Calculated properties

[PBE+rVV10L] ordered Si₀.₅Ge₀.₅ [Ama2], +4.5% shear strain between [001] and [010]: calculated band gap = 0.18 eV; vs measured: Si0.5Ge0.5 (alloy, amorphous): optical gap 1.45 eV (film, hydrogenated a-Si,Ge:H, about 50 at.% Ge, glow discharge, Tauc plot)
[r2SCAN] TiTaC₂ (titanium tantalum carbide) [P2/m], -1.5% uniaxial strain along [001]: longest distance from Ti to its first shell of neighbours = 2.220 Å, mean transverse strain = 0.344 %
[PBE+U] FeSr₂As₂O₈ [C2/m]: formation energy = -2.37 eV/atom
[MACE-MPA-0+D3(BJ) (machine-learned potential)] silver tetrachlorogallate [C2/m]: bulk modulus = 18 GPa
[PBEsol] TiBiFe₂O₆ (titanium bismuth iron oxide) [R3]: net magnetic moment = 0.01 μB/atom
[PBE+U] lithium manganese dioxide [P2/c], +4.5% shear strain between [001] and [010]: net magnetic moment = 0.00 μB/atom
[LDA] TiNbN2 [P4/mmm]: density of states within about 0.2 eV of the Fermi level = 0.483 states/eV per atom
[PBE] Er-Co-Ga compound Er₂Co₃Ga₉ [Cmcm]: formation energy = -0.47 eV/atom
[PBE] In-Al-Bi compound InAl₂Bi₃ [I4̄m2]: bulk modulus = 36 GPa
[PBEsol] CaCuO2 [P4/mmm]: lattice constant a = 3.825 Å, lattice constant c = 3.152 Å, density = 4.885 g/cm³, mean distance to the nearest neighbour = 2.054 Å; vs measured: a = 3.85, c = 3.16 Å (tetragonal)
[WC] Li₂NiCuO₄ (lithium nickel copper oxide) [P2/m]: calculated band gap = 0.00 eV
[rSCAN] TiWAs₂ (titanium tungsten arsenide) [Imm2], +1% biaxial strain in the (010) plane: energy relative to the unstrained cell = 2.347 meV/atom, mean in-plane stress, positive in tension = 2.565 GPa
[PBEsol] BaPbHf₂O₆ (barium lead hafnium oxide) [P4/mmm], +1.6% biaxial strain in the (001) plane: strain normal to the (001) plane = -0.771 %
[PBE+D3(BJ)] Li-Ag compound Li₃Ag [Fm3̄m]: volume = 15.2 Å³/atom
[vdW-DF-cx] CsPbF3 [Amm2]: formation energy = -2.69 eV/atom
[GLLB-SC] SnTiPbSrO₆ [R3m], +1.5% uniaxial strain along [0001]: mean electron effective mass = 0.49 m_e
[rev-vdW-DF2] Sn₂Si₄C₅Ge [P3m1], -3% biaxial strain in the (0001) plane, other dimensions held: density of states within about 0.4 eV of the Fermi level = 0.137 states/eV per atom, energy relative to the unstrained cell = 32.83 meV/atom, mean in-plane stress, positive in tension = -13.20 GPa
[r2SCAN] FeIr₃Ni₂Si₃ (iron iridium nickel silicide) [P3m1]: volume = 13.8 Å³/atom
[PBE] TaMo5 [Cmmm], -1% biaxial strain in the (001) plane: lattice constant a = 4.464 Å, lattice constant b = 13.36 Å, lattice constant c = 3.208 Å, density = 11.47 g/cm³, mean distance to the nearest neighbour = 2.724 Å, shortest distance from Mo to its first shell of neighbours = 2.712 Å
[PBE] hafnium(IV) silicate [Cmmm], -2% biaxial strain in the (001) plane: energy relative to the unstrained cell = 12.46 meV/atom, mean in-plane stress, positive in tension = -9.581 GPa
[PET-OMAD-S (machine-learned potential)] Be₃Cd₃SSe₅ [P3m1]: shear modulus (Hill average) = 23.73 GPa, Young's modulus (Hill average) = 63.01 GPa, elastic constant C11 = 85.90 GPa, elastic constant C12 = 42.05 GPa, elastic constant C13 = 40.00 GPa, elastic constant C33 = 144.5 GPa
[revPBE] BaSrZr₂O₆ (barium strontium zirconium oxide) [P4/mmm] (remark: doubtful: it includes the strain energy of another functional's geometry): formation energy = -3.21 eV/atom
[PBEsol] Ga₂Sb₂PAs₃ [Cm]: volume = 23.6 Å³/atom
[MEAM (force field)] cobalt monoaluminide [R3̄m], -0.5% biaxial strain in the (0001) plane: volume = 13.2 Å³/atom
[PBE] TaNbO5 [P21/m]: calculated smallest direct gap = 2.836 eV
[PBE] ZnSiBi₂ [R3m]: density of states within about 0.2 eV of the Fermi level = 0.265 states/eV per atom, mean Fermi velocity = 4.931 10⁵ m/s
[PBE] MnFeBr4, sheet, on the lattice of MnFeCl4: calculated band gap = 0.00 eV
[r2SCAN] W2S3Se [P3m1]: calculated band gap = 1.05 eV
[PBEsol] titanium monosilicide [Cmmm], +2% biaxial strain in the (100) plane: lattice constant a = 3.549 Å, lattice constant b = 4.191 Å, lattice constant c = 3.867 Å, density = 4.386 g/cm³, mean distance to the nearest neighbour = 2.624 Å, shortest distance from Si to its first shell of neighbours = 2.624 Å; vs measured: unstrained TiSi (Pnma): density 4.21 g/cm³ (X-ray)
[PBE] AlN [F-43m], at 3 GPa (remark: without LO-TO splitting): highest zone-center phonon frequency = 649 cm-1; vs measured: AlN (F-43m): highest zone-centre phonon 646 cm⁻¹ (film, infrared spectroscopic ellipsometry)
[PBEsol+D3(BJ)-ATM] MoWS₂Se₂ [P6̄m2], +0.5% biaxial strain in the (0001) plane: volume = 17.8 Å³/atom
[PBEsol] TaMoN₂ (tantalum molybdenum nitride) [P3m1] (remark: doubtful: it includes the strain energy of another functional's geometry): formation energy = -0.55 eV/atom